First-principles data

Task: estimate the PBEsol result for MgO in Fm-3m (-0.8% uniaxial strain along [110]).
Answer: cell volume per atom 9.3 A^3/atom
In the lab, unstrained MgO (Fm-3m) shows a volume of 9.31 Å³/atom (296 K, diffraction).

Q: What does optB86b-vdW give for As2Se3 in P-3m1?
A: The cell volume per atom is 23.6 A^3/atom.
Experimentally, As2Se3 (P21/c) has a volume of 25.62 Å³/atom (diffraction).

Q: What does HSE06+D3(BJ) give for YBi3S4Se2 in No. 6?
A: The cell volume per atom is 25.6 A^3/atom.

Task: estimate the PBEsol result for rock-salt thallium chloride.
Answer: cell volume per atom 31.7 A^3/atom
Experimentally, TlCl (Pm-3m) has a volume of 29.68 Å³/atom (diffraction).

Q: What does HSE06 give for Ga3B2P3Sb2 in No. 160 (-0.5% biaxial strain in the (0001) plane)?
A: The cell volume per atom is 19.4 A^3/atom.

Q: What does HSE06 give for Sr2AgAuCu2Si4 in C222?
A: The cell volume per atom is 18.8 A^3/atom.

Task: estimate the r2SCAN result for ordered Mg0.75Cd0.25S in No. 65.
Answer: cell volume per atom 18.3 A^3/atom

Task: estimate the r2SCAN+D4 result for chalcopyrite copper gallium diselenide (+0.5% biaxial strain in the (100) plane).
Answer: cell volume per atom 21.6 A^3/atom
When unstrained CuGaSe2 (I-42d) is measured, the volume is 21.76 Å³/atom (293 K, diffraction).

Q: What does r2SCAN+SOC give for SrCa2Ga3 in No. 123?
A: The cell volume per atom is 25.9 A^3/atom.

Q: What does r2SCAN give for ordered Cu2HgSi0.5Ge0.5S4 in No. 6 (+0.5% uniaxial strain along [100])?
A: The cell volume per atom is 19.6 A^3/atom.

Q: What does PET-OMat-S (machine-learned potential) give for Hf3Sn in No. 223?
A: The cell volume per atom is 21.8 A^3/atom.

Task: estimate the PBEsol result for ordered Sn0.5Ge0.5 in No. 186 (-1% uniaxial strain along [0001]).
Answer: cell volume per atom 28.4 A^3/atom

Task: estimate the PET-OMAD-S (machine-learned potential) result for La3In2Ga in No. 164 (+1.5% uniaxial strain along [11-20]) (remark: doubtful: this method may have relaxed the cell to another structure than the given one).
Answer: cell volume per atom 27.6 A^3/atom

Q: What does PBEsol give for Hf2V2CN2 in No. 44?
A: The cell volume per atom is 11.5 A^3/atom.

Task: estimate the r2SCAN result for B3P2Sb in Imm2 (+2.4% uniaxial strain along [100]).
Answer: cell volume per atom 13.8 A^3/atom

Q: What does r2SCAN+rVV10 give for molybdenum disulfide in No. 166?
A: The cell volume per atom is 17.9 A^3/atom.
In the lab, MoS2 (R3m) shows a volume of 17.61 Å³/atom (diffraction).